Simulation summary

HSE predicts that YSiF7 (Pmmn) has a computed band gap of 9.07 eV.

HSE predicts that ScTcO4 (I41md) has a computed Eg (direct) of 0.78 eV.

r2SCAN+rVV10 predicts that BaInNb2N5 (Pna21) has a volumetric mass density of 5.43 g/cc, a ΔE vs. competing phases of 45 meV atom⁻¹ and an E_coh per atom of 5.67 eV per atom.

r2SCAN+U gives ZrV2O6 (P21/c) a computed Eg (direct) of 1.16 eV.

r²SCAN predicts that ScTiMn2Ge2 (P-62m) has an incompressibility of 93 GPa.

r²SCAN predicts that ZrTa2C2 (R-3m) has a volume of 13.5 Å³ per atom.

r²SCAN predicts that RbSrLuTeO6 (F-43m) has a volumetric mass density of 6.82 g/cc and an E_coh per atom of 5.10 eV per atom.

the learned potential PET-MAD, at its own relaxed structure and not DFT's predicts that Ga3Mo10N16 (P63/mmc) has a V0 (MLIP-relaxed structure) of 10.70 Å³ per atom, a MLIP formation energy (MLIP-relaxed structures) of -0.474 eV per atom and an energy relative to competing phases from a machine-learning potential at its own optimized geometries of 89 meV atom⁻¹.

r²SCAN predicts that Pd20Te7 (R-3) has a magnetic moment per atom of 0.00 μB/atom.

r2SCAN+rVV10 gives NiCoMoS4 (P-4m2) a magnetic moment per atom of 0.01 μB/atom.

HSEsol predicts that Cs5K19Te12 (P-62m) has a heat of formation of -1.12 eV per atom.

an optimally tuned hybrid with spin-orbit coupling predicts that rhombohedral perovskite lanthanum aluminum oxide has a computed band gap of 6.09 eV. As measured, it has a band gap of 5.6 eV (single crystal, optical measurement).

r2SCAN+rVV10 predicts that CoAu2Mo2Te5 (P21/m) has a heat of formation of -0.14 eV per atom.

r2SCAN+U+rVV10 predicts that Pb3TiO4 (R3m) has a volumetric mass density of 8.61 g/cc, a ΔE vs. competing phases of 177 meV atom⁻¹ and a DOS(EF) of 0.10 per eV per atom.

r2SCAN+rVV10 gives BiAsS3 (Pmc21) a volumetric mass density of 5.32 g/cc and an E_coh per atom of 3.22 eV per atom.

r2SCAN+rVV10 predicts that Th3IrO4H5 (P4/mbm) has a heat of formation of -2.21 eV per atom.

r²SCAN predicts that Li3WO4(OH) (P1) has a shear modulus μ of 41 GPa and a Young's modulus of 102 GPa.

GGA-PBEsol predicts that Hf2Ti5 (R-3m) has a volumetric mass density of 7.84 g/cc, a ΔE vs. competing phases of 64 meV atom⁻¹ and a DOS(EF) of 0.97 per eV per atom.

r²SCAN predicts that Be2Al6O11 (P21) has a volume of 8.3 Å³ per atom.

r2SCAN+rVV10 predicts that MnSb2Se5 (R-3m) has a volume of 24.7 Å³ per atom.

r²SCAN gives SrMn3HfN5 (P4/nmm) a magnetic moment per atom of 0.30 μB/atom.

r²SCAN gives Zr9CoPd8CuPb9 (I-4m2) a ΔE vs. competing phases of 57 meV atom⁻¹ and a DOS(EF) of 0.20 per eV per atom.

r2SCAN+D4 gives a Nb2VS9(10-1) slab (P21/m) a specific surface energy of 0.37 J/m^2.

PBEsol+DMFT at 600 K with a fixed double counting predicts that YCr6Sn2Ge4 (P6/mmm) (double counting: fixed, bands: pbesol, kelvin: 600) has a relative DMFT spectral weight of the magnetic ions at the poorer gap edge (taken as 0 for no gap or a gap set by a wide band) of 0.00 %.